First-principles data

Task: estimate the DFT-PBE result for YFe3 in R-3m (-2.4% biaxial strain in the (0001) plane).
Answer: volume 15 Å³/atom

Task: estimate the DFT-PBEsol result for monoclinic Ga3Sn in Cm.
Answer: volume 22 Å³/atom

Task: estimate the PET-OMat-S (machine-learned potential) result for FePt3Ni2 in P2/m (+1.6% biaxial strain in the (001) plane).
Answer: volume 14 Å³/atom

Q: What does DFT-PBEsol give for tetragonal CoFe3 in P4/mmm (-1.5% (001) biaxial strain)?
A: The volume is 11 Å³/atom.

Q: What does rev-vdW-DF2 give for tetragonal Mg3O4Pb in I4mm?
A: The volume is 12 Å³/atom.

In the lab, TaS2 (Fmm2) shows a volume of 35.06 Å³/atom (diffraction).
Task: estimate the vdW-DF-C09 result for 1T-tantalum(IV) sulfide.
Answer: volume 18 Å³/atom

Task: estimate the PET-MAD-S 1.6 (machine-learned potential) result for GeSn5N8 in I-4.
Answer: volume 14 Å³/atom

Task: estimate the DFT-PBEsol result for cubic Se4Tl3V in I-43m (-4.5% (001) biaxial strain).
Answer: volume 26 Å³/atom

Q: What does DFT-PBE give for trigonal CGeSn2 in P3m1?
A: The volume is 23 Å³/atom.

Q: What does DFT-PBEsol give for orthorhombic AgPd5Sn2 in Amm2 (pressurized to 5 GPa)?
A: The volume is 16 Å³/atom.

Q: What does DFT-PBEsol give for trigonal CGe2Si4Sn in P3m1 (P3m1 atomic arrangement with 8% mixed pairs)?
A: The volume is 20 Å³/atom.

Task: estimate the rigid-ion Morse (force field) result for monoclinic CoMgO2 in Cm (+0.5% (100) biaxial strain).
Answer: volume 12 Å³/atom